According to DFT (r2SCAN), orthorhombic BeSrNBr (space group No. 64) has a magnetic moment of 0.00 μB per atom. According to DFT-PBE, LiH (space group R3m) has a magnetic moment of 0.00 μB per atom. At the DFT-PBE level, Na3As-type Li3P shows a magnetic moment of 0.00 μB per atom. According to DFT (r2SCAN), hexagonal SrNaAs (space group No. 189) has a magnetic moment of 0.00 μB per atom. At the DFT (r2SCAN) level, RaSrSnO4 (space group P4/nmm) shows a magnetic moment of 0.00 μB per atom. According to r²SCAN+U, La2CoAlO6 (space group R-3) has a magnetic moment of 0.00 μB per atom. At the DFT (r2SCAN) level, cubic ZrHf3N4 (space group No. 221) shows a magnetic moment of 0.00 μB per atom. According to r²SCAN+U+rVV10, monoclinic FeO3H3 (space group No. 7) has a magnetic moment of 0.00 μB per atom. According to DFT-PBE, cubic AlPtPd6 (space group No. 225) has a magnetic moment of 0.00 μB per atom. At the DFT (r2SCAN) level, orthorhombic CoVB3 (space group No. 63) shows a magnetic moment of 0.00 μB per atom. At the DFT (r2SCAN) level, Ra(N3)2 (space group I422) shows a magnetic moment of 0.00 μB per atom. According to r²SCAN+rVV10, tetragonal CuAg2CsSe3 (space group No. 131) has a magnetic moment of 0.00 μB per atom. At the DFT (r2SCAN) level, trigonal ScRb3As2O6 (space group No. 164) shows a magnetic moment of 0.00 μB per atom. At the DFT (r2SCAN) level, HfNi2Be2 (space group I4/mmm) shows a magnetic moment of 0.00 μB per atom. According to r²SCAN+U, rhombohedral Fe3Ag5O8 (space group No. 166) has a magnetic moment of 0.00 μB per atom. At the DFT (r2SCAN) level, Sr2AgBi (space group Fm-3m) shows a magnetic moment of 0.00 μB per atom. At the DFT (r2SCAN) level, hexagonal BePd3Ca2 (space group No. 194) shows a magnetic moment of 0.00 μB per atom. At the DFT (r2SCAN) level, MgMn3Co2Ni2 (space group Pn-3m) shows a magnetic moment of 1.64 μB per atom. According to r²SCAN+rVV10, tetragonal Cu6BaP2 (space group No. 123) has a magnetic moment of 0.00 μB per atom. At the DFT (r2SCAN) level, tetragonal MgNa2C4 (space group No. 137) shows a magnetic moment of 0.00 μB per atom. According to DFT (r2SCAN), tetragonal PaGdO4 (space group No. 141) has a magnetic moment of 0.00 μB per atom. At the r²SCAN+U+rVV10 level, dwornikite (NiSO4·H2O) shows a magnetic moment of 0.00 μB per atom. At the DFT-PBE level, orthorhombic TaBaO2N (space group No. 51) shows a magnetic moment of 0.00 μB per atom. At the DFT (r2SCAN) level, Mn2FeGa (space group Cmcm) (remark: the magnetic order is undecided) shows a magnetic moment of 2.23 μB per atom. Measurements on Mn2FeGa (tetragonal Heusler (D0_22-type), I4/mmm) find a saturation moment per atom of 0.1775 μB (5 K, magnetometry). According to DFT (r2SCAN), MnFeBe4 (space group P-3m1) has a magnetic moment of 0.00 μB per atom. At the DFT (r2SCAN) level, CdCo2Mn3O8 (space group C2/m) shows a magnetic moment of 0.36 μB per atom. At the optB86b-vdW level, calcite CaCO3 (space group R-3c) shows a magnetic moment of 0.00 μB per atom. According to r²SCAN+rVV10, trigonal K3As2F9 (space group No. 150) has a magnetic moment of 0.00 μB per atom. At the r²SCAN+U+rVV10 level, SrMnCl4 (space group I41/a) shows a magnetic moment of 0.00 μB per atom. According to r²SCAN+U, triclinic Fe3P2O8Cl3 (space group No. 2) has a magnetic moment of 0.00 μB per atom. At the DFT (r2SCAN) level, cubic PdLi2H6 (space group No. 225) shows a magnetic moment of 0.00 μB per atom. At the DFT (r2SCAN) level, orthorhombic SiO2 (space group No. 36) shows a magnetic moment of 0.00 μB per atom.